{"formula": "GaMnRh", "sg": "No. 194", "xc": "DFT (r2SCAN)", "remark": "the magnetic order is undecided", "maximum local moment m_max [Bohr magnetons]": 3.82, "saturation magnetic polarisation J_s [T]": 1.06, "magnitude of the spin polarisation P at the Fermi energy [%]": 3, "energy by which FM order is favored over the best competing order [meV per magnetic atom]": 1}
{"formula": "BeCO3", "sg": "P-6", "xc": "DFT (PBE)", "cell volume per atom [A^3/atom]": 20.4}
{"formula": "Ba₃Fe₂O₉Rh", "sg": "No. 186", "xc": "r2SCANh", "total magnetic moment per atom [μB per atom]": 0.00}
{"formula": "CrFO₃V", "sg": "No. 4", "xc": "r2SCAN+U", "D_calc [g/cm3]": 4.65}
{"formula": "Sr2CrRuO6", "sg": "R-3", "xc": "DFT (r2SCAN)", "D_calc [g/cm3]": 6.02, "decomposition energy (negative if stable) [meV per atom]": -50, "cohesive energy per atom [eV/atom]": 5.47}
{"formula": "F₆LiNiZn", "sg": "No. 102", "xc": "r2SCAN+U", "remark": "the magnetic order is undecided", "maximum local moment m_max [Bohr magnetons]": 0.95, "saturation magnetic polarisation J_s [T]": 0.12, "energy by which FM order is favored over the best competing order [meV per magnetic atom]": 0.0}
{"formula": "K2Ca3Ge8", "sg": "R-3m", "xc": "DFT (r2SCAN)", "heat of formation [eV/atom]": -0.39}
{"formula": "CuS", "sg": "No. 129", "xc": "DFT (PBE)", "D_calc [g/cm3]": 4.22, "decomposition energy (negative if stable) [meV per atom]": 149, "cohesive energy per atom [eV/atom]": 3.34, "total density of states (TDOS) at E_F [per eV per atom]": 1.10, "experimental value": "CuS (P63/mmc): cohesive energy 3.46 eV per atom (heats of formation); CuS (covellite, P63/mmc): density 4.67 g/cm³"}
{"formula": "Ca2Fe2IrO8", "sg": "C2", "xc": "DFT (r2SCAN)", "maximum local moment m_max [Bohr magnetons]": 3.81, "saturation magnetic polarisation J_s [T]": 0.00, "energy by which FM order is favored over the best competing order [meV per magnetic atom]": -21}
{"formula": "RuAuCd2H2", "sg": "P4/mmm", "xc": "DFT (r2SCAN)", "theoretical E_gap [eV]": 0.00}
{"formula": "monoclinic ClKO₃", "xc": "hybrid DFT (HSE06)", "theoretical E_gap [eV]": 7.06, "experimental value": "band gap 8.0 eV (reflection and photoemission yield spectra)"}
{"formula": "LuSe₂Tl", "sg": "No. 166", "xc": "HSE06+D3", "theoretical E_gap [eV]": 1.41}
{"formula": "Co₈Y₃", "sg": "No. 229", "xc": "DFT (r2SCAN)", "cell volume per atom [A^3/atom]": 15.3}
{"formula": "LiF", "sg": "P-6m2", "xc": "DFT (r2SCAN)", "heat of formation [eV/atom]": -3.14, "experimental value": "LiF (cubic, Fm-3m): formation enthalpy -612.1 kJ/mol (298 K)"}
{"formula": "tetragonal BLiO₂", "xc": "DFT (r2SCAN)", "cell volume per atom [A^3/atom]": 7.1, "experimental value": "BLiO2 (P21/c): volume 9.26 Å³/atom (diffraction)"}
{"formula": "CuF₅V", "sg": "No. 15", "xc": "r2SCAN+U", "total magnetic moment per atom [μB per atom]": 0.00}
{"formula": "Cs2CrI4", "sg": "P21/m", "xc": "DFT (PBE)", "total magnetic moment per atom [μB per atom]": 0.57}
{"formula": "K2AgBr3F", "sg": "Amm2", "xc": "r2SCAN+rVV10", "total magnetic moment per atom [μB per atom]": 0.00}
{"formula": "YMgCo4", "sg": "F-43m", "case": "double counting: fixed, kelvin: 600", "xc": "PBEsol+DMFT at 600 K with a fixed double counting, paramagnetic", "DMFT spectral gap in the paramagnetic state [eV]": 0.0, "DMFT mass renormalization": 2.1, "DMFT Sommerfeld coefficient per mole of formula units [mJ/(mol K²)]": 77.5, "largest long-lived local moment along one axis in paramagnetic DMFT [Bohr magnetons]": 0.6, "largest DMFT instantaneous on-site magnetic moment (z component) [Bohr magnetons]": 1.53}
{"formula": "CoO₆PbRa₂", "sg": "No. 139", "xc": "r2SCAN+U", "cell volume per atom [A^3/atom]": 14.8}
{"formula": "F₆KMoNi", "sg": "No. 216", "xc": "r2SCAN+U", "maximum local moment m_max [Bohr magnetons]": 1.77, "saturation magnetic polarisation J_s [T]": 0.44, "energy by which FM order is favored over the best competing order [meV per magnetic atom]": 10}
{"formula": "F₅V", "sg": "No. 87", "xc": "r2SCAN+U+rVV10", "total magnetic moment per atom [μB per atom]": 0.00}
{"formula": "BaWON2", "sg": "Cmc21", "xc": "DFT (r2SCAN)", "cell volume per atom [A^3/atom]": 16.0}
{"formula": "Li2SrGeS4", "sg": "I-42m", "xc": "hybrid DFT (HSE06)", "theoretical E_gap [eV]": 3.24, "experimental value": "band gap 3.75 eV (tetragonal)"}